Compound & Symmetry & System & Theory & Remark & Result & experimental value \\
\hline
ordered MgS$_{0.5}$Se$_{0.25}$Te$_{0.25}$ & Amm2, #38 & - & DFT-PBEsol & without LO-TO splitting & top zone-centre optical mode 332 cm-1 & - \\
Mo2RuAl9 & P312 & - & DFT-PBEsol & - & V/N 14.9 Å3/atom & - \\
orthorhombic Cu$_2$GeSe$_3$ & Imm2, #44 & - & DFT-r2SCAN & - & unit cell dimension a 3.985 Å; unit-cell parameter b 11.72 Å; c 5.540 Å; mass density 5.602 g/cm3; mean nearest-neighbor separation 2.386 Å; Ge–neighbour distance averaged over the 4 closest atoms 2.440 Å & a = 3.96, b = 11.86 Å (diffraction, on the paper's own axes), density = 5.57 g/cm³ \\
SnNiCo$_3$Y & P2/m, #10 & - & DFT-HSE06 & - & total magnetic moment per atom 1.11 Bohr magnetons per atom & - \\
SiGe$_5$ & P-4m2, #115 & - & GFN1-xTB (tight binding) & - & V/N 23.9 Å3/atom & - \\
ordered Bi$_2$AsSe$_{1.5}$S$_{0.5}$ & Cm, #8 & - & PET-OMAD-S (machine-learned potential) & - & V/N 26.2 Å3/atom & - \\
PtAl3 & Pm-3m & - & DFT-HSE06 & - & mean density of states in a window of roughly ±0.2 eV centred on E$_F$ 0.359 states/eV per atom; mean Fermi speed 7.956 10⁵ m/s & - \\
orthorhombic perovskite GaLaO$_3$ & - & +1.5% (001) biaxial strain & DFT-r2SCAN & - & static relative permittivity 28.2 & unstrained GaLaO3 (Pnma): static permittivity = 25 (single crystal) \\
TiNiCuAl & F-43m & - & SCAN & - & mean density of states in a window of roughly ±0.2 eV centred on E$_F$ 0.479 states/eV per atom; mean Fermi speed 3.453 10⁵ m/s & - \\
Ni$_6$TiP$_4$ & P-6m2, #187 & - & r2SCAN-L & - & mean density of states in a window of roughly ±0.4 eV centred on E$_F$ 0.644 states/eV per atom & - \\
Ag2AlGaS4 & I-4 & - & DFT-r2SCAN & - & lowest q = 0 optical phonon frequency ν$_{opt}$ (minus sign if imaginary) 35.99 cm-1; average electronic part of the relative permittivity 5.715; isotropically averaged refractive index n(λ → ∞) 2.391; extraordinary minus ordinary refractive index -0.068 & - \\
zircon-type BNbO$_4$ & - & - & DFT (LDA) & - & V/N 8.7 Å3/atom & volume = 8.81 Å³/atom (diffraction) \\